First-principles data

According to DFT (PBEsol), BaSb$_7$O$_9$ (space group No. 123) has a volume of 16.1 Å³ per atom.
According to DFT (PBEsol), Ba$_2$LaTaO$_6$ (space group No. 12) has a volume of 15.8 Å³ per atom.
At the r2SCAN meta-GGA level, Ba2SbAsO6 (space group Cm) shows a volume of 15.1 Å³ per atom.
According to GAM, Sr$_4$Te$_3$ (space group No. 166) has a volume of 43.3 Å³ per atom.
At the MACE-MPA-0 (machine-learned potential) level, MoFe$_3$ (space group No. 63) shows a volume of 12.6 Å³ per atom.
According to rev-vdW-DF2, AlB4N3P2 (space group Fmm2) has a volume of 13.1 Å³ per atom.
At the DFT (PBEsol) level, L12 Fe$_3$Ga (uniaxially strained by -1.5% along [111]) shows a volume of 11.5 Å³ per atom. As measured, unstrained Fe3Ga (Pm-3m) has a volume of 12.45 Å³/atom (diffraction).
At the SevenNet-0 (machine-learned potential) level, ordered Cd$_{0.5}$Hg$_{0.5}$S$_{0.25}$Te$_{0.75}$ (space group No. 156) (-0.5% biaxial strain parallel to (0001)) shows a volume of 34.0 Å³ per atom.
At the DFT (PBEsol) level, Ti$_3$NbRu$_3$Co (space group No. 38) shows a volume of 14.2 Å³ per atom.
At the r2SCAN meta-GGA level, TiNbAl$_6$ (space group No. 67) shows a volume of 15.7 Å³ per atom.
According to r2SCAN meta-GGA, Ba5P4 (space group Cmce) has a volume of 32.8 Å³ per atom. When Ba5P4 (Pnma) is measured, the volume is 32.10 Å³/atom (diffraction).
According to r2SCAN meta-GGA, V4Mo3Ru2 (space group P-3m1) (at 8 GPa) has a volume of 13.6 Å³ per atom.
At the SevenNet-0 (machine-learned potential) level, Cs$_2$LiVI$_6$ (space group No. 164) (uniaxially strained by +2% along [0001]) shows a volume of 42.1 Å³ per atom.
According to DFT (PBEsol), Ta$_3$HfO$_8$ (space group No. 139) has a volume of 10.3 Å³ per atom.
According to r2SCAN meta-GGA, FeMn3Ni3 (space group R3m) (+0.8% uniaxial strain along [0001]) has a volume of 10.4 Å³ per atom.
According to rVV10, C$_2$H$_4$O$_2$SSe (space group No. 7) has a volume of 11.6 Å³ per atom. In the lab, it shows a volume of 11.87 Å³/atom (173 K, diffraction).